We ran DFT-HSE06 on ordered PbGeP0.5As1.5 [C2] (remark: doubtful) and found that its calculated smallest direct gap is 0.332 eV. We ran DFT-r2SCAN on AgIn [P-1] and found that its density of states within about 0.2 eV of the Fermi level is 0.269 states/eV per atom. Measurements on Ga0.25Al0.75N (alloy, wurtzite, P63mc) find a band gap of 5.25 eV (film, 300 K, deep-UV photoluminescence). We ran DFT-r2SCAN on ordered Ga0.25Al0.75N [C2/m] ((001) biaxial strain, ε = -1%) and found that its calculated band gap is 3.9 eV. When titanium niobium carbide (TiNbC2) [Pmm2] is calculated with r2SCAN+rVV10, the density of states within about 0.2 eV of the Fermi level is 0.720 states/eV per atom and the mean Fermi velocity is 2.896 10⁵ m/s.